Computed values

crystal, space group, case, lab value, functional, remark, result
BGaN2, R3m, at 5 GPa, -, DFT-LDA, without LO-TO splitting, highest zone-center phonon frequency 1107 cm⁻¹
orthorhombic tridymite (silicon(IV) oxide), C2221, uniaxial [010] strain of -1.5%, "SiO2 (C2221): a = 5.034, b = 8.755, c = 8.212 Å (diffraction, on the paper's own axes); unstrained SiO2 (α-tridymite, C2221): density 2.26 g/cm³ (natural mineral)", DFT (PBEsol), -, lattice constant a 5.009 Å; lattice constant b 8.743 Å; lattice constant c 8.385 Å; density 2.174 g/cm³; mean distance to the nearest neighbour 1.615 Å; shortest distance from Si to its first shell of neighbours 1.610 Å
GaIn3SSe3, -, nanosheet, -, HSE06@PBE, -, calculated smallest direct gap 2.299 eV
HfN2Ti, C2, -, -, DFT (PBEsol), -, density of states within about 0.4 eV of the Fermi level 0.385 states/eV per atom
C2SiW, P63mc, -, -, r2SCAN meta-GGA, -, formation energy 0.2 eV per atom
GaB3N2P2, Imm2, -0.8% biaxial strain in the (010) plane, -, DFT-LDA, -, volume 14 Å³ per atom
HfO8TaTi2, Pm, at the lattice parameters of HfTi2VO8, -, HSE06 hybrid DFT, -, net magnetic moment 0.1 μB per atom
Ga4Te2SeS, -, "sheet, +1% uniaxial strain along a shortest lattice vector", -, PET-OMat-S (machine-learned potential), -, "energy relative to the unstrained cell 0.626 meV/atom; uniaxial stress, positive in tension 0.596 N/m"
Ga2BAsSb2, Imm2, -, -, DFT (PBEsol), -, density of states within about 0.2 eV of the Fermi level 0.077 states/eV per atom
CaO2Zn, P-6m2, -, -, DFT (PBE), -, mean electron effective mass 0.19 electron masses
CGe2Si2Sn, Imm2, "+2.4% biaxial strain parallel to (010), zero out-of-plane strain", -, DFT (PBE), -, "density of states within about 0.2 eV of the Fermi level 0.023 states/eV per atom; energy relative to the unstrained cell 13.37 meV/atom; mean in-plane stress, positive in tension 4.393 GPa"
FeMnO6Sr2, P4/mmm, shear strain of +1.5% between the [110] and [001] directions, -, DFT (PBEsol), -, net magnetic moment 0.7 μB per atom
CCrInN, P4/mmm, at the lattice parameters of InTiCN, -, rSCAN, -, density of states within about 0.2 eV of the Fermi level 0.399 states/eV per atom; mean Fermi velocity 4.436 10⁵ m/s; spin polarisation near the Fermi level 60.97 %; largest spin moment on one atom 3.013 μB
Pb2SnTiO6, Amm2, -, -, DFT (PBEsol), -, lowest optical phonon at the zone centre (negative if imaginary) -48.96 cm⁻¹; mean electronic relative permittivity 6.567; long-wavelength refractive index (mean over directions) 2.563
Mn2PtRu, F-43m, -, -, AM05, not the ground state; doubtful: it includes the strain energy of another functional's geometry, formation energy 0.3 eV per atom
AuLiO, Cmme, -, -, DFT (PBEsol), -, bulk modulus 69 GPa
C3MoSi2, P3m1, -, -, WC, -, density of states within about 0.4 eV of the Fermi level 0.343 states/eV per atom
KAgBr2, P-3m1, -, -, CHGNet 0.3.0 (machine-learned potential), -, volume 30 Å³ per atom
Cr8Ag5O16, P-1, -, -, PBE+U, -, largest spin moment on one atom 2.900 μB
CaO6SrZr2, P4/mmm, -, -, HSE06 hybrid DFT, -, calculated band gap 4.9 eV
IrMoPtW, Pmm2, uniaxial [001] strain of -1%, -, revPBE, -, calculated band gap 0.0 eV
AsFe8GdP4, Pmmn, -, -, PBE+U, -, net magnetic moment 0.2 μB per atom
HfN6Ti5, P-6m2, at the lattice parameters of HfZr5N6, -, DFT (PBEsol), -, calculated band gap 0.0 eV
CrO6Se, Pmma, -, -, DFT (PBE), -, formation energy -0.7 eV per atom